Compound; Space group; Case; Theory; Remark; Highest zone-center phonon frequency [cm-1]; experiment
tetragonal silicon disulfide; #122; -0.5% axial strain in the [100] direction; GGA-PBEsol; without LO-TO splitting; 542; unstrained SiS2 (bulk chain structure of edge-sharing tetrahedra, Ibam): highest zone-centre phonon 630 cm⁻¹ (Raman)
Ga2AlPAs2; #156; +0.75% biaxial strain parallel to (0001); GGA-PBEsol; without LO-TO splitting; 403; -
Cu2InAlS4; #121; -; PET-OMat-S (machine-learned potential); without LO-TO splitting; 434; -
In4P2BiSb; #156; -; r²SCAN; without LO-TO splitting; 308; -
TiPtS2Se2; #164; at 1.5 GPa; rVV10; without LO-TO splitting; 325; -
H5NBr2; #44; at 6 GPa; PET-OMAD-S+D3(BJ) (machine-learned potential); without LO-TO splitting; 3141; -
SrNi2F6; #162; -; r²SCAN; without LO-TO splitting; 466; -
Na3Sr3AsSb2; #189; at 6 GPa; HSE; without LO-TO splitting; 241; -
CdSb-type zinc monoarsenide; -; -2.4% axial strain in the [010] direction; GGA-PBEsol; without LO-TO splitting; 255; -
Sr2Cu2GeSi; #99; -; PET-OMat-S (machine-learned potential); without LO-TO splitting; 255; -
SrCa2F6; #162; +1.6% biaxial strain in (0001), no Poisson relaxation; HSE; without LO-TO splitting; 366; -
MgTaIr2; #225; -; HSE; without LO-TO splitting; 327; -